Simulation summary

| formula | space group | case | theory | cell volume per atom [Å³/atom] | measured |
|---|---|---|---|---|---|
| CaIn2 | P6_3/mmc, #194 | - | r2SCAN | 27.0 | - |
| Nb3MoN4 | P-6m2 | - | PBE | 10.7 | - |
| La2O2Te (lanthanum oxytelluride) | I4/mmm, #139 | +4.5% biaxial strain in the (001) plane | PET-OMAD-S (machine-learned potential) | 22.1 | unstrained La2O2Te (I4/mmm): volume = 22.13 Å³/atom (diffraction) |
| wurtzite indium(III) arsenide | - | - | PBEsol | 28.2 | InAs (F-43m): volume = 27.79 Å³/atom (diffraction) |
| SiC (silicon carbide) | P3m1, #156 | +1.5% biaxial strain in the (0001) plane | PBEsol | 11.0 | unstrained SiC (R3m): volume = 10.35 Å³/atom (diffraction) |
| NaPd | Fd-3m, #227 | - | MACE-MPA-0 (machine-learned potential) | 18.7 | - |
| NiAgRu2 | I4/mmm, #139 | - | PBEsol | 13.4 | - |
| AlB2-type hafnium diboride | - | - | MACE-MPA-0 (machine-learned potential) | 10.0 | volume = 9.90 Å³/atom (diffraction) |
| La3ScP4 | Pm-3m | - | PET-OMAD-S (machine-learned potential) | 25.1 | - |
| CoTe (cobalt(II) telluride) | P6_3/mmc, #194 | - | PET-OMat-S (machine-learned potential) | 17.5 | - |
| MoSeTe | R3m, #160 | - | LDA | 21.5 | - |
| CuAl2 (copper dialuminide) | Cmcm, #63 | - | PET-OMAD-S (machine-learned potential) | 14.1 | CuAl2 (I4/mcm): volume = 14.96 Å³/atom (diffraction) |
| SrAlGeH | P3m1, #156 | +1% biaxial strain in the (0001) plane | PBEsol | 19.0 | - |
| fcc hafnium | - | - | r2SCAN | 22.4 | Hf (P63/mmc): volume = 22.35 Å³/atom (diffraction) |
| GaAl3As4 | P3m1 | - | PBEsol | 22.9 | - |
| cubic boron arsenide | F-43m, #216 | +1.5% biaxial strain in the (001) plane | PET-OMat-S (machine-learned potential) | 14.3 | unstrained BAs (F-43m): volume = 13.63 Å³/atom (diffraction) |